Calculated properties

hafnium titanate (space group P4/nbm, no. 125), relaxed from Pban by GW (G0W0 from PBE) → calculated minimum direct band gap 4.839 eV
W₃MoS₂Se₆ (space group Pm, no. 6), uniaxial [010] strain of +4.5%, laterally clamped by HSE06@PBE → calculated minimum direct band gap 1.670 eV
Sr2ScNbO6 (space group Pmm2) by DFT-PBEsol → ρ_calc 5.146 g cm⁻³, ⟨d_NN⟩ 2.093 Å, a 4.020 Å, cell length b 8.070 Å, cell length c 4.069 Å, mean Sc-site bond distance (CN = 5) 2.042 Å
B2NP (space group Amm2) by HSE06@PBE → calculated energy gap 1.81 eV
face-centered cubic iridium by DFT-PBE → incompressibility 354 GPa; vs expt.: bulk modulus = 341 GPa (fcc, powder, 300 K, XRD in diamond-anvil cell)
GaAlNP (space group P3m1, no. 156), uniaxial strain ε = +3% along [0001] by DFT (LDA) (remark: without LO-TO splitting) → highest phonon wavenumber at q = 0 (without LO–TO splitting) 527 cm-1
Al3As2Sb (space group Pm) by PBE+D3(BJ) (remark: doubtful: it includes the strain energy of another functional's geometry) → heat of formation -0.27 eV per atom
yttrium oxide (space group R3̄c, no. 167) by HSE06@PBE → calculated energy gap 6.10 eV; vs expt.: Y2O3 (Ia-3): band gap = 5.6 eV (approximate)
InNbO₂S₂ (space group P2₁, no. 4), ε_biax = +0.8% in the (001) plane by DFT-PBEsol → V/N 15.9 Å^3/atom
Ge3Si3N8 (space group Pm), +0.5% uniaxial strain along [100] by PET-OMat-S (machine-learned potential) → V/N 11.7 Å^3/atom
Mo₃Sb₂ (space group R3̄m, no. 166) by MACE-MPA-0 (machine-learned potential) → lowest optical phonon frequency at Γ (imaginary shown as negative) 52.20 cm-1
Zr3Si3N8 (space group R-3m) by PET-OMat-S+D3(BJ) (machine-learned potential) → V/N 10.9 Å^3/atom